Computed values

When monoclinic Sr2PuBr6 (space group #12) is calculated with DFT-HSE06, the calculated direct gap Eg^dir is 1.46 eV. We ran r2SCAN+U on cubic TlHg2UF6 (space group #225) and found that its calculated direct gap Eg^dir is 2.31 eV and its calculated energy gap including spin-orbit interaction is 2.03 eV. When hexagonal KPuO2 (space group #194) is calculated with DFT-HSE06, the calculated direct gap Eg^dir is 1.54 eV. When monoclinic C8H12Li2N2O13 (space group #11) is calculated with DFT-HSE06, the calculated direct gap Eg^dir is 4.12 eV and the calculated energy gap including spin-orbit interaction is 4.08 eV. We ran r2SCAN+U on BaNpVO6 (space group P312) and found that its calculated direct gap Eg^dir is 1.19 eV and its calculated energy gap including spin-orbit interaction is 0.96 eV. When tetragonal Sr3FeSbO7 (space group #107) is calculated with DFT-HSE06, the calculated direct gap Eg^dir is 3.15 eV and the calculated energy gap including spin-orbit interaction is 2.50 eV. We ran DFT-HSE06 on monoclinic CaAsO2Br (space group #11) and found that its calculated direct gap Eg^dir is 5.11 eV and its calculated energy gap including spin-orbit interaction is 4.52 eV. When SrBi2Te4 (space group R-3m) is calculated with DFT-HSE06, the calculated direct gap Eg^dir is 1.12 eV, the calculated energy gap including spin-orbit interaction is 0.08 eV and the calculated SOC-corrected minimum direct gap is 0.08 eV. We ran DFT-HSE06 on monoclinic Tl2Sr(SeO3)2 (space group #12) and found that its calculated direct gap Eg^dir is 3.77 eV, its calculated energy gap including spin-orbit interaction is 3.21 eV and its calculated SOC-corrected minimum direct gap is 3.64 eV. We ran DFT-HSE06 on Fr2TaSCl5 (space group I4mm) and found that its calculated direct gap Eg^dir is 3.49 eV, its calculated energy gap including spin-orbit interaction is 3.33 eV and its calculated SOC-corrected minimum direct gap is 3.43 eV. We ran DFT-HSE06 on brannerite-type ZnV2O6 (space group C2/m) and found that its calculated direct gap Eg^dir is 3.85 eV and its calculated energy gap including spin-orbit interaction is 3.82 eV. In experiments on ZnV2O6 (C2/m), the smallest direct gap is 2.6 eV (powder, diffuse reflectance) and the band gap is 2.09 eV (powder, diffuse reflectance). When triclinic AgAlBrCl3 (space group #1) is calculated with r2SCAN+rVV10, the calculated direct gap Eg^dir is 4.05 eV. We ran DFT-HSE06 on KNaSeO3 (space group P-3m1) and found that its calculated direct gap Eg^dir is 5.86 eV and its calculated energy gap including spin-orbit interaction is 5.66 eV. When C12H18O7 (space group P-1) is calculated with r2SCAN+rVV10, the calculated direct gap Eg^dir is 4.16 eV. We ran DFT-HSE06 on monoclinic CaAg(CO3)2 (space group #15) and found that its calculated direct gap Eg^dir is 1.50 eV. When monoclinic RbNaTl2Br4 (space group #10) is calculated with r2SCAN+rVV10, the calculated direct gap Eg^dir is 3.22 eV and the calculated energy gap including spin-orbit interaction is 2.97 eV. When monoclinic RbKCrO4 (space group #11) is calculated with DFT-r2SCAN, the calculated direct gap Eg^dir is 3.44 eV. We ran DFT-HSE06 on KVO(PO4) (space group P212121) and found that its calculated direct gap Eg^dir is 4.46 eV. We ran DFT-HSE06 on Am2Hf2O7 (space group Fd-3m) and found that its calculated direct gap Eg^dir is 2.97 eV. We ran DFT-HSE06 on triclinic C22H20Ag2F6N4O6S2 (space group #2) and found that its calculated direct gap Eg^dir is 4.14 eV and its calculated energy gap including spin-orbit interaction is 4.12 eV. When triclinic C32H24Br4N8O10Zn (space group #2) is calculated with DFT-HSE06, the calculated direct gap Eg^dir is 3.26 eV and the calculated energy gap including spin-orbit interaction is 3.25 eV. When orthorhombic Li2AgSnF8 (space group #65) is calculated with DFT-HSE06, the calculated direct gap Eg^dir is 3.08 eV and the calculated energy gap including spin-orbit interaction is 3.04 eV. We ran DFT-r2SCAN on monoclinic Ca2AsPO7 (space group #8) and found that its calculated direct gap Eg^dir is 5.22 eV. When orthorhombic MgAl2O4 (space group #63) is calculated with GW (G0W0@r2SCAN), the calculated direct gap Eg^dir is 8.73 eV, the quasiparticle renormalization factor Z at the VBM is 0.82 and the quasiparticle residue at the bottom of the conduction band is 0.86.